BiAsO4 (I41/a): calculated and measured properties

Lattice constant c: calculated: GGA-PBE 11.87 Å; HSE 11.69 Å; r²SCAN 11.7 Å; GGA-PBEsol 11.65 Å | experiment: 11.7 Å (tetragonal); 11.724 Å (tetragonal)
Density: calculated: HSE 7.627 g/cm³; r2SCANh 7.67 g/cm³; vdW-DF-cx 7.61 g/cm³; r2SCAN+D4 7.67 g/cm³; GGA-PBE 7.316 g/cm³; r²SCAN 7.6 g/cm³; GGA-PBEsol 7.607 g/cm³; PBE0 7.64 g/cm³; r2SCAN+rVV10 7.68 g/cm³ | experiment: 7.64 g/cm³ (tetrarooseveltite, scheelite type, from X-ray cell)
Lattice constant a: calculated: GGA-PBE 5.159 Å; r²SCAN 5.096 Å; HSE 5.092 Å; GGA-PBEsol 5.107 Å | experiment: 5.08 Å (tetragonal); 5.085 Å (tetrarooseveltite, scheelite type); 5.09 Å (H0_4 type)
Volume: calculated: SevenNet-0 (machine-learned potential) 13.11 Å³/atom; PET-OMat-S (machine-learned potential) 13.11 Å³/atom; PBE0 12.61 Å³/atom; HSE 12.62 Å³/atom; CHGNet 0.3.0 (machine-learned potential) 13.08 Å³/atom; GGA-PBEsol 12.66 Å³/atom; SevenNet-l3i5 (machine-learned potential) 13.11 Å³/atom; SCAN+rVV10 12.6 Å³/atom; r²SCAN 12.66 Å³/atom; r2SCAN+rVV10 12.53 Å³/atom; rev-vdW-DF2 12.89 Å³/atom; GGA-PBE 13.16 Å³/atom; MACE-MPA-0 (machine-learned potential) 13.21 Å³/atom; DFT-LDA 12.29 Å³/atom | experiment: 12.58 Å³/atom (diffraction)